Computed values

Compound	Symmetry	Case	Theory	Remark	Result	observed
Ta₂SiGe₃	C2, No. 5	-	WC	-	D(E) averaged from about 0.2 eV below to about 0.2 eV above EF 0.302 states/eV per atom	-
Ta₄Cr intermetallic	R3̄m, No. 166	-	HSE	-	D(E) averaged from about 0.2 eV below to about 0.2 eV above EF 0.806 states/eV per atom	-
TaZr3C4	Pm-3m	on the lattice of TaTi3C4	r2SCAN-L	-	D(E) averaged from about 0.2 eV below to about 0.2 eV above EF 0.194 states/eV per atom	-
BaNiSn₃ intermetallic	I4mm, No. 107	+2% biaxial strain in the (001) plane	HSE	-	D(E) averaged from about 0.2 eV below to about 0.2 eV above EF 0.346 states/eV per atom; E_strained − E_unstrained 7.494 meV atom⁻¹; average in-plane stress (tensile positive) 2.138 GPa	-
LaHg₃Al intermetallic	I4mm, No. 107	+1% biaxial strain in the (001) plane, other dimensions held	DFT-LDA	-	D(E) averaged from about 0.2 eV below to about 0.2 eV above EF 0.400 states/eV per atom; E_strained − E_unstrained 2.409 meV atom⁻¹; average in-plane stress (tensile positive) 1.653 GPa	-
MgFePt₂ intermetallic	P4/mmm, No. 123	+0.5% biaxial strain in the (001) plane	r²SCAN	-	D(E) averaged from about 0.2 eV below to about 0.2 eV above EF 0.480 states/eV per atom; average band velocity magnitude at EF 5.185 10⁵ m/s; spin polarisation near the Fermi level -58.61 %; highest spin magnetic moment among all atomic sites 3.413 Bohr magnetons; E_strained − E_unstrained 0.596 meV atom⁻¹; average in-plane stress (tensile positive) 1.222 GPa	-
YPb	Cmcm	-	HSE	-	D(E) averaged from about 0.2 eV below to about 0.2 eV above EF 0.450 states/eV per atom; average band velocity magnitude at EF 5.590 10⁵ m/s	-
TiMoN	Imma	-	HSE	-	D(E) averaged from about 0.2 eV below to about 0.2 eV above EF 0.451 states/eV per atom; shear modulus (VRH average) 104.4 GPa; E_VRH 275.6 GPa; Poisson's ratio (Hill) 0.320; speed of sound (longitudinal, polycrystalline) 7.280 km/s; polycrystalline shear wave velocity 3.749 km/s	-
Ta2Ge	I4/mmm	-	HISS	-	D(E) averaged from about 0.2 eV below to about 0.2 eV above EF 0.280 states/eV per atom; average band velocity magnitude at EF 8.172 10⁵ m/s	-
HfSnS₂Te₂	P3m1, No. 156	+3% uniaxial strain along [11-20], other dimensions held	DFT-LDA	-	D(E) averaged from about 0.2 eV below to about 0.2 eV above EF 0.227 states/eV per atom	-
Ta₂Ti₃Ge (tantalum titanium germanide)	R3̄m, No. 166	on the lattice of Ta2V3Ge	r2SCAN+SOC	-	D(E) averaged from about 0.2 eV below to about 0.2 eV above EF 1.025 states/eV per atom	-
NbRh2Hg	I4/mmm	-2% biaxial strain in the (001) plane	r²SCAN	-	D(E) averaged from about 0.2 eV below to about 0.2 eV above EF 0.404 states/eV per atom; average band velocity magnitude at EF 6.091 10⁵ m/s; E_strained − E_unstrained 9.394 meV atom⁻¹; average in-plane stress (tensile positive) -4.844 GPa	-
CuCdAs	P63mc	-	HSE	-	D(E) averaged from about 0.2 eV below to about 0.2 eV above EF 0.027 states/eV per atom; shear modulus (VRH average) 23.40 GPa; E_VRH 62.56 GPa; stiffness matrix element C11 122.5 GPa; stiffness matrix element C12 52.17 GPa; stiffness matrix element C13 34.34 GPa	-
AgIn2Sn	Cm	-	GGA-PBEsol	doubtful	D(E) averaged from about 0.2 eV below to about 0.2 eV above EF 0.424 states/eV per atom	-
BaAuSn intermetallic	P6₃/mmc, No. 194	-	r2SCAN+SOC	-	D(E) averaged from about 0.2 eV below to about 0.2 eV above EF 0.957 states/eV per atom	-
ScHfN (scandium hafnium nitride)	P3m1, No. 156	-	HSE	-	D(E) averaged from about 0.2 eV below to about 0.2 eV above EF 0.518 states/eV per atom; average band velocity magnitude at EF 3.548 10⁵ m/s; stiffness matrix element C11 310.4 GPa; stiffness matrix element C12 69.08 GPa; stiffness matrix element C13 56.02 GPa; stiffness matrix element C33 280.3 GPa	-
Hf₆CNO	P312, No. 149	-4.5% uniaxial strain along [1-100], other dimensions held	GGA-PBEsol	-	D(E) averaged from about 0.2 eV below to about 0.2 eV above EF 0.656 states/eV per atom; E_strained − E_unstrained 34.28 meV atom⁻¹; uniaxial stress σ (positive in tension) -16.55 GPa	-
CaRhCu₄ intermetallic	F4̄3m, No. 216	on the lattice of CaAgCu4	r²SCAN	-	D(E) averaged from about 0.2 eV below to about 0.2 eV above EF 0.405 states/eV per atom; isotropically averaged Drude plasma energy 3.431 eV; direction-averaged ρλ 16.82 10⁻¹⁶ Ω m²	-
BaAl	Pm-3m	-	HSE03	-	D(E) averaged from about 0.2 eV below to about 0.2 eV above EF 0.718 states/eV per atom; average band velocity magnitude at EF 5.609 10⁵ m/s	-
ZrCu₃S₄ (zirconium copper sulfide)	P4̄3m, No. 215	on the lattice of TiCu3S4	DFT-LDA	doubtful: the average over energy may be far from the value at the Fermi level itself, and can even change the other way	D(E) averaged from about 0.2 eV below to about 0.2 eV above EF 0.813 states/eV per atom	-
MoTi₃C₂Si₂	Pmm2, No. 25	-	HISS	-	D(E) averaged from about 0.2 eV below to about 0.2 eV above EF 0.295 states/eV per atom	-
V2AlC MAX phase	P63/mmc	-1% biaxial strain in the (11-20) plane	TM	-	D(E) averaged from about 0.2 eV below to about 0.2 eV above EF 0.541 states/eV per atom; E_strained − E_unstrained 2.942 meV atom⁻¹; average in-plane stress (tensile positive) -4.046 GPa	-
cubic titanium trialuminide	-	+0.5% uniaxial strain along [110]	vdW-DF3-opt1	-	D(E) averaged from about 0.2 eV below to about 0.2 eV above EF 0.589 states/eV per atom; average band velocity magnitude at EF 5.177 10⁵ m/s; E_strained − E_unstrained 0.225 meV atom⁻¹; uniaxial stress σ (positive in tension) 0.909 GPa	-
SrZnInAl₂ intermetallic	Imm2, No. 44	-	rSCAN	-	D(E) averaged from about 0.2 eV below to about 0.2 eV above EF 0.215 states/eV per atom	-
TiBC	P6₃/mmc, No. 194	-	GGA-PBEsol	-	D(E) averaged from about 0.2 eV below to about 0.2 eV above EF 0.516 states/eV per atom; shear modulus (VRH average) 188.5 GPa; E_VRH 461.9 GPa; stiffness matrix element C11 667.6 GPa; stiffness matrix element C12 141.7 GPa; stiffness matrix element C13 176.7 GPa	-
HfPtPdAu intermetallic	I4̄m2, No. 119	-	HSE	-	D(E) averaged from about 0.2 eV below to about 0.2 eV above EF 0.241 states/eV per atom; average band velocity magnitude at EF 7.946 10⁵ m/s; shear modulus (VRH average) 85.02 GPa; E_VRH 223.6 GPa; stiffness matrix element C11 269.2 GPa; stiffness matrix element C12 168.7 GPa	-
Ga (gallium)	Cmcm, No. 63	-	HSE	-	D(E) averaged from about 0.2 eV below to about 0.2 eV above EF 0.312 states/eV per atom; average band velocity magnitude at EF 14.82 10⁵ m/s	-
Si4C3Ge	Pmm2	-1% biaxial strain in the (001) plane	MS-B86bl	-	D(E) averaged from about 0.2 eV below to about 0.2 eV above EF 0.100 states/eV per atom; average in-plane stress (tensile positive) -3.232 GPa	-
NbTiWSi₆ (niobium titanium tungsten silicide)	P2, No. 3	-	optB88-vdW	-	D(E) averaged from about 0.2 eV below to about 0.2 eV above EF 0.345 states/eV per atom	-
Cs₂NaCdF₆ (cesium sodium cadmium fluoride)	Fm3̄m, No. 225	+3.6% biaxial strain in the (001) plane, other dimensions held	WC	-	D(E) averaged from about 0.2 eV below to about 0.2 eV above EF 0.881 states/eV per atom	-
TiTaW₂Mo₄ intermetallic	R3̄m, No. 166	-	MS-PBEl	-	D(E) averaged from about 0.2 eV below to about 0.2 eV above EF 0.582 states/eV per atom	-
CeScSi	I4/mmm	-1% biaxial strain in the (001) plane	r2SCAN+SOC	-	D(E) averaged from about 0.2 eV below to about 0.2 eV above EF 1.536 states/eV per atom; highest spin magnetic moment among all atomic sites 1.054 Bohr magnetons; maximum absolute local orbital moment 0.174 Bohr magnetons	unstrained CeScSi (P-1): ordered moment = 1.51 μB (for Ce, 1.5 K, neutron powder diffraction)